Within DFT-PBEsol, PbSi4Ge5 (Cm) is found to have an electronic DOS in a window of about ±0.4 eV centered on the Fermi energy of 0.137 states/eV per atom. TiN was studied in DFT-PBEsol, where its electronic DOS in a window of about ±0.4 eV centered on the Fermi energy equals 0.419 states/eV per atom. The (10-10) surface of Hf2ZrC3 (P-3m1) (8.5 Å film) was studied in DFT-PBEsol, where its workfunction equals 3.91 eV. Pt2Ni2Ga3Al3 (Pm) was studied in DFT-PBE, where its electronic DOS in a window of about ±0.4 eV centered on the Fermi energy equals 0.242 states/eV per atom. A neutral vacancy on the indium sublattice (V_{In}) (site 2 of 4) in ordered InSe0.75S0.25 (P3m1) (32-atom cell, μi = μi(pure element)) was studied in PBE+D3 (remark: doubtful: it includes the strain energy of another functional's geometry), where its ΔEf equals 2.40 eV. Within DFT-PBEsol, a neutral vacancy on the gold sublattice (V_{Au}) in C15 Au2Bi (24-atom supercell) (remark: doubtful) is found to have an electronic DOS in a window of about ±0.4 eV centered on the Fermi energy of 0.267 states/eV per atom. Within DFT (LDA), Co2AlPb2 (P-3m1) is found to have a unit cell dimension a of 3.984 Å, a cell parameter along the c axis of 6.607 Å, a mass density of 10.22 g/cm^3, an average distance from each atom to its closest neighbor of 2.510 Å and a smallest interatomic separation of 2.386 Å. A neutral arsenic-on-gallium antisite defect (As_{Ga}) in CuAu-ordered Ga0.5Al0.5As (P-4m2) (64-atom cell, μi = μi(pure element)) was studied in PET-OMat-S (machine-learned potential), where its ΔEf equals 1.74 eV. Within DFT (LDA), an isolated sheet of CaFCl (P3m1) (1-layer-thick film) is found to have an average electron effective mass of 0.78 m_0. Ti2Ag(001) (I4/mmm) (11.8 Å slab) was studied in DFT-r2SCAN, where its workfunction equals 3.93 eV. Experiment gives bulk CdSe (sphalerite, F-43m) a band gap of 1.7 eV (300 K, direct). The (110) surface of zinc-blende CdSe (F-43m) (10.8 Å film) was studied in PBE0@PBE, where its theoretical direct band gap equals 2.750 eV. Within DFT-PBEsol, the (010) surface of Al5PAs3Sb (Cm) (6.1 Å film) is found to have a CBM depth below vacuum of 5.16 eV. Within MACE-MPA-0 (machine-learned potential), TiGeO4(010) (Cmmm) (16.1 Å slab) is found to have a surface energy per unit area of 0.82 J m⁻². Within DFT (LDA), Sc substituting for Zr in ZrCo2 (Fd-3m) (1 in 8) is found to have an electronic DOS in a window of about ±0.4 eV centered on the Fermi energy of 1.183 states/eV per atom. A (100) film of InGa2P2As (about 8 Å thick (on the ordered crystal's own axes)) was studied in DFT-PBE, where its theoretical direct band gap equals 1.351 eV. A cadmium dopant on a sodium site (Cd_{Na}) (14-fold site) in α-NaHg (x_Cd = 12.5%) was studied in DFT (LDA), where its electronic DOS in a window of about ±0.4 eV centered on the Fermi energy equals 0.300 states/eV per atom. Within vdW-DF-cx, HfVO4 (P21) (remark: doubtful: it includes the strain energy of another functional's geometry) is found to have a formation energy per atom of -3.07 eV atom⁻¹. Within DFT-PBEsol, an arsenic dopant on a silicon site (As_{Si}) in ordered Si0.25Ge0.75 (P-4m2) (1 out of 8) is found to have a unit cell dimension a of 3.982 Å, a cell parameter along the c axis of 5.621 Å, a ⟨dNN⟩ (dopant site, 4-fold coordination) of 2.506 Å and a volumetric strain based on volume per atom of 1.255 %. In the lab, bulk PbF2 (Fm-3m) shows a band gap of 5.84 eV (298 K, reflectance). orthorhombic PbF2(010) (7.7 Å slab) was studied in DFT-PBEsol, where its theoretical energy gap equals 4.35 eV. Within PBE+D3(BJ), P substituting for S (site 5 of 5) in Sn4S5Se3 (P1) (1 in 10) is found to have a unit cell dimension a of 3.752 Å, a cell length b of 6.459 Å, a cell parameter along the c axis of 12.19 Å, a ⟨dNN⟩ (dopant site, 3-fold coordination) of 2.623 Å and a volumetric strain based on volume per atom of -1.421 %. A neutral vacancy on the antimony sublattice (V_{Sb}) (site 3 of 4) in Sb4SSe3Te2 (P1) (30-atom supercell) was studied in DFT (LDA), where its theoretical largest spacing between adjacent energy levels near the Fermi level equals 0.518 eV and its theoretical gap between the highest occupied and lowest unoccupied levels equals 0.000 eV. ordered CdSe0.5Te0.5(11-20) (P3m1) (8.9 Å slab) was studied in MACE-MPA-0 (machine-learned potential), where its surface energy per unit area equals 0.16 J m⁻². Within PBE+D3(BJ), an isolated sheet of Sn2GeSe6 (P-31m) (2 layers thick) is found to have a CBM depth below vacuum of 5.45 eV. Within PBE+D2, an isolated sheet of Cu2SO (remark: doubtful: it includes the strain energy of another functional's geometry) is found to have a mixing energy relative to isostructural CuO and CuS sheets of 154.0 meV atom⁻¹. CuPt-ordered InP0.5As0.5(11-20) (R3m) (4.2 Å slab) was studied in PW91, where its VBM depth below vacuum equals 5.28 eV. A tin dopant on an indium site (Sn_{In}) in InBP2 (R3m) (1 out of 7) was studied in DFT-PBEsol, where its electronic DOS in a window of about ±0.4 eV centered on the Fermi energy equals 0.181 states/eV per atom. Measurements on CdS (F-43m) find a formation enthalpy of -147.6 kJ/mol (powder, 298 K, oxide melt drop solution calorimetry). Within SCAN, zinc-blende CdS (F-43m) (remark: doubtful: it includes the strain energy of another functional's geometry) is found to have a formation energy per atom of -0.80 eV atom⁻¹. An isolated sheet of MoSeTe (R3m) (1-layer-thick film) was studied in PET-OMAD-S+D3(BJ) (machine-learned potential), where its cleavage energy Ecl equals 0.99 J m⁻². The (010) facet of sinoite (Si2N2O) (11.0 Å slab) was studied in DFT-PBEsol, where its VBM depth below vacuum equals 6.62 eV. Within DFT-PBE, a neutral vacancy on the indium sublattice (V_{In}) (site 1 of 3) in In3GaAl2P6 (P3m1) (36-atom supercell) (remark: doubtful) is found to have a total magnetic moment per cell of 0.000 μ_B and a largest atomic spin magnetic moment of 0.000 μ_B. AlInGa4As6 (Cm) was studied in PBEsol+D3(BJ), where its average electron effective mass equals 0.03 m_0. Within LAK, a neutral vacancy on the germanium sublattice (V_{Ge}) (site 5 of 5) in SnGe5 (P3m1) (24-atom supercell) is found to have an electronic DOS in a window of about ±0.4 eV centered on the Fermi energy of 0.189 states/eV per atom.